crystal, symmetry, case, method, remark, result, experiment
In4GaAs4Sb, Cm, "neutral As vacancy (site 3 of 4), 30-atom cell, from the pure elements", MACE-MPA-0 (machine-learned potential), -, defect formation energy 1.93 eV, -
TiCoPt2Al2, Amm2, "Nb substituting for Ti, 1 in 6", DFT (PBE), -, lattice constant a 3.977 Å; lattice constant b 3.888 Å; lattice constant c 11.15 Å; mean distance from the doped site to its 12 nearest neighbours 2.792 Å; change in volume per atom 0.537 %, -
Zn2SSe, P3m1, "(11-20) surface, 9.9 Å film", HSE06+D3(BJ)-ATM, -, calculated smallest direct gap 3.153 eV, -
Cu2InGaO4, P-3m1, "neutral In vacancy, 32-atom cell, from the pure elements", SevenNet-0 (machine-learned potential), -, defect formation energy 5.03 eV, -
Hg2TeSe, P-4m2, -, PET-OMAD-S (machine-learned potential), -, volume 31.7 Å³/atom, -
silver chloride, -, "thin (001)-oriented layer, about 11 Å thick", SCAN, -, ionization energy 5.81 eV, -
HfTi2SnO8, Imm2, -, RPBE, -, mean electron mass 0.71 m_e, -
cubic strontium fluoride, -, "O substituting for F, 1 in 16", DFT (PBEsol), -, lattice constant a 5.767 Å; mean distance from the doped site to its 4 nearest neighbours 2.511 Å; change in volume per atom 0.481 %, -
(11-20)-oriented TiMoN2 surface, P-6m2, 7.2 Å film, r2SCAN+rVV10, -, calculated band gap 0.00 eV, -
(100)-oriented scandium tantalate surface, I-4m2, 3.9 Å film, DFT (PBEsol), -, ionization energy 7.36 eV, -
(001)-oriented Ta3Ge4Si2 surface, C2, 6.7 Å film, optB86b-vdW, -, work function 4.46 eV, -
InGa2Al2As5, R3m, "(11-20) surface, 6.1 Å film", PET-MAD-S 1.6 (machine-learned potential), -, surface energy 0.74 J/m2, -
HfZrSe4, P-3m1, "I substituting for Se (site 4 of 4), 1 in 24", DFT (PBE), doubtful, net spin moment of the cell 0.000 μB; largest spin moment on one atom 0.000 μB, -
InI, Cmcm, "(001) surface, 14.1 Å film", HSE06 hybrid DFT, -, calculated band gap 2.04 eV, -
ZrTiSn2, Pmn2_1, "In substituting for Sn (10-fold site), 1 in 16", DFT (PBEsol), -, density of states within about 0.4 eV of the Fermi level 0.533 states/eV per atom, -
(110)-oriented Ta2NbC3 surface, I4/mmm, 8.9 Å film, PET-OMat-S (machine-learned potential), -, surface energy 1.17 J/m2, -
Ba2AsSbO6, P4/mmm, -, DFT (PBEsol), -, lattice constant a 4.108 Å; lattice constant c 8.275 Å; density 6.745 g/cm³; mean distance to the nearest neighbour 2.196 Å; mean distance from As to its 6 nearest neighbours 2.078 Å, -
GaVC2, R3m, "Ti substituting for vanadium, 1 in 7", DFT (PBEsol), -, mean distance from the doped site to its 4 nearest neighbours 2.041 Å; change in volume per atom 0.950 %, -
SrPbHfTiO6, I-4, -, MACE-MPA-0 (machine-learned potential), -, highest zone-centre vibration of the computed cell 770.8 cm⁻¹, -
(110)-oriented chalcopyrite copper indium diselenide surface, I-42d, 4.1 Å film, DFT (PBEsol), -, ionization energy 5.32 eV, "CuInSe2 (I-42d): ionisation energy 5.65 eV (single crystal, (011) face, photoelectron spectroscopy)"
Ni2GeSi, P21, "(100) surface, 13.8 Å film", DFT (PBEsol), -, surface energy 0.76 J/m2, -
(100)-oriented Zn3S2Se surface, Imm2, 7.7 Å film, MACE-MPA-0 (machine-learned potential), -, surface energy 0.38 J/m2, -
NbC, P63/mmc, "(11-20) surface, 7.8 Å film", DFT (PBEsol), -, density of states within about 0.2 eV of the Fermi level 0.425 states/eV per atom, -
InAu3O2, R-3m, "(0001) surface, 13.5 Å film", DFT (PBEsol), -, work function 4.57 eV, -
(010)-oriented Ir3Rh surface, C2/m, 6.8 Å film, DFT (PBEsol), -, work function 4.79 eV, -
(001)-oriented barium germanate surface, P2_12_12_1, 19.3 Å film, DFT (PBEsol), -, electron affinity 1.88 eV, -
SrPd2As2, I4/mmm, -, DFT (PBEsol), -, density of states within about 0.4 eV of the Fermi level 0.452 states/eV per atom, -
Co3PdGeSi3, R3, "Zn substituting for Ge, 1 in 4", r2SCAN meta-GGA, -, density of states within about 0.4 eV of the Fermi level 0.309 states/eV per atom, -
InGaS2, P63mc, "sheet, 2 layers", HSE06@PBE, doubtful, ionization energy 6.81 eV, -
niobium, Im-3m, "neutral monovacancy, 32-atom cell, from the pure elements", PET-OMat-S (machine-learned potential), -, defect formation energy 2.65 eV, "Nb (bcc, Im-3m): vacancy formation energy 2.5 eV"
FeAlO2Cl2, Pmm2, "isolated sheet, 1 layer", rev-vdW-DF2, not the ground state, spin polarisation near the Fermi level -26.86 %; largest spin moment on one atom 3.670 μB, -
Ga2Al2As3Sb, R3m, -, PBE+D3(BJ), -, calculated band gap 0.00 eV, -